First-principles data

crystal  space group  system  functional  result  experiment
Ca₂GaSnN₃  P1̄  -  r2SCAN  formation energy -0.7 eV per atom  -
RuIr₂O₇  P2₁/c  -  r2SCAN+rVV10  formation energy -0.9 eV per atom  -
NbCrPt₅  I4/mmm  -  r2SCAN  formation energy -0.6 eV per atom  -
Mg₂Zn₂SiN₄  Pbca  -  r2SCAN+rVV10  magnetization M 0.0 Bohr magnetons per atom  -
Sr₂GeS₄  Fd3̄m  -  r2SCAN  formation energy -1.4 eV per atom  -
MgFe₂Ir₄Al  P4/mmm  transition: Curie  r2SCAN linear response, Monte Carlo  Curie temperature from linear response 869 K  -
CoAl2Si  Pna21  -  r2SCAN  formation energy -0.3 eV per atom  -
Sn2Sb2O5  Cmce  -  r2SCAN+rVV10  magnetization M 0.0 Bohr magnetons per atom  -
In₃As₅O₁₂  I4̄3m  start: HSE06  derived from G0W0 from HSE06  ΔEg (G₀W₀ − HSE06) 0.94 eV  -
spinel Y₂MgTe₄(311)  -  -  r2SCAN  γ_surf 0.5 J m-2  -
Zr₂MoN₃  P6̄2m  -  r2SCAN  mass per unit volume 7.20 g/cm^3; energy above the lowest-energy combination of other phases 84 meV per atom; cohesive energy 6.65 eV per atom; N(EF) 0.29 per eV per atom  -
LaCo₂F₇  Pnma  -  r2SCAN+U  volume 13 Å3/atom  -
TbSn3Bi5  P2/m  -  r2SCAN+rVV10  volume 31 Å3/atom  -
MgMn4Ge3  P4/nmm  -  r2SCAN  mass per unit volume 5.77 g/cm^3; energy above the lowest-energy combination of other phases 53 meV per atom; cohesive energy 3.46 eV per atom; N(EF) 0.33 per eV per atom  -
SrAg₂Al  Pnma  -  r2SCAN  magnetization M 0.0 Bohr magnetons per atom  -
A15 Nb3Os  Pm-3n  -  r2SCAN  bulk elastic modulus 237 GPa  -
InTaN  Cmc2₁  -  r2SCAN  volume 16 Å3/atom  -
NiMn₂O₆  P3̄1m  -  r2SCAN+U+rVV10  maximum magnetic moment on an individual atom 2.66 μ_B; Js 0.76 T; ferromagnetic stabilization energy relative to the lowest competing magnetic order 1 meV per magnetic atom  -
Ca3SeF4  R-3m  -  r2SCAN  mass per unit volume 3.47 g/cm^3; energy above the lowest-energy combination of other phases 44 meV per atom; cohesive energy 5.26 eV per atom  -
SrCo₃(P₂O₇)₂  P2₁/c  -  r2SCAN+U  volume 12 Å3/atom  volume = 11.52 Å³/atom (293 K, diffraction)
ScAlO3  Cmcm  -  r2SCAN  magnetization M 0.0 Bohr magnetons per atom  -
LaMn₂SiC(041)  Cmcm  -  r2SCAN  γ_surf 1.5 J m-2  -
NaZnBi  Pnma  (010) surface  r2SCAN+rVV10  work function Φ 3.5 eV  -
Fe₂CoAl₅  P4/mmm  double counting: fixed, bands: pbesol, kelvin: 600  PBEsol+DMFT at 600 K with a fixed double counting, paramagnetic  gap in the paramagnetic DMFT spectral function 0.0 eV; m*/m_band (DMFT) 1.57; DMFT-calculated electronic heat capacity coefficient per f.u. 15.4 mJ/(mol K²); largest long-lived local moment along one axis in paramagnetic DMFT 0.34 μ_B; maximum DMFT instantaneous local moment √⟨m_z²⟩ 1.61 μ_B  -